Calculated properties

GeSi4C (Imm2), +1.6% uniaxial strain along [010] | GFN1-xTB (tight binding) | mean atomic volume 19 A^3/atom
Sc6As4TeS (C2/m), -2% uniaxial strain along [001] | GGA-PBEsol | mean atomic volume 20 A^3/atom
Co2N (Pnnm) | GGA-PBEsol | mean atomic volume 9 A^3/atom; vs measured: volume = 9.52 Å³/atom (diffraction)
CoPt₄Cu₃ (I4/mmm, tetragonal) | EAM (force field) | mean atomic volume 13 A^3/atom
Nb₃AlN₂ (P6₃/mmc, hexagonal), -1% (0001) biaxial strain | GGA-PBEsol | mean atomic volume 13 A^3/atom
Y₂Zr₂Rh₃ (R3̄m, rhombohedral) | r²SCAN | mean atomic volume 21 A^3/atom
Mg2CdHgTe4 (I-4), -3% biaxial strain in the (001) plane | HSE | mean atomic volume 34 A^3/atom
ScPt₅In₂ (I4/mmm, tetragonal), +1.5% (001) biaxial strain | GGA-PBEsol | mean atomic volume 17 A^3/atom
LaCsSe₂ (R3̄m, rhombohedral) | r²SCAN | mean atomic volume 36 A^3/atom
GeHfO₃ (P4mm, tetragonal) | GGA-PBEsol (remark: doubtful: two programs disagree under PBEsol) | mean atomic volume 13 A^3/atom
Ag₂ZnSiSe₂Te₂ (C2, monoclinic) | HSE | mean atomic volume 27 A^3/atom
AgCdHgBSe4 (I-4) | PET-OMAD-S (machine-learned potential) | mean atomic volume 23 A^3/atom
MgHfNbC (P2/m, monoclinic) | GGA-PBEsol | mean atomic volume 17 A^3/atom
Fe₃Ni (Cmmm, orthorhombic) | EAM (force field) (remark: doubtful: it relaxed to a cell whose proportions differ from the given one's by over 8%) | mean atomic volume 12 A^3/atom
Nb2W3S2Se8 (P3m1) | r2SCAN+rVV10 | mean atomic volume 21 A^3/atom
MnB (Cmcm), +2% biaxial strain in the (001) plane | GGA-PBEsol | mean atomic volume 8 A^3/atom; vs measured: unstrained MnB (Pnma): volume = 8.58 Å³/atom (diffraction)
PuSi2 (I41/amd) | r²SCAN (remark: not the ground state; doubtful: the cell isn't fully relaxed) | mean atomic volume 19 A^3/atom; vs measured: volume = 17.99 Å³/atom (diffraction)
ScPd₅In₂ (I4/mmm, tetragonal) | GGA-PBEsol | mean atomic volume 16 A^3/atom
Nb₄MoGa (P4/mcc, tetragonal) | HSE | mean atomic volume 18 A^3/atom
Ba2In5Al3 (P-4m2), at 0.5 GPa | r²SCAN | mean atomic volume 27 A^3/atom
CaMgO4 (P21/c) | MACE-MPA-0 (machine-learned potential) | mean atomic volume 12 A^3/atom
CdZn₂Se₃ (P3m1, trigonal) | r²SCAN | mean atomic volume 25 A^3/atom
Ni₇Cu₃ (C2/m, monoclinic) | MACE-MPA-0 (machine-learned potential) | mean atomic volume 11 A^3/atom
ordered Ta₃Te₁.₅S₀.₅ (Amm2, orthorhombic), at 2 GPa | r2SCAN+D3(BJ) | mean atomic volume 21 A^3/atom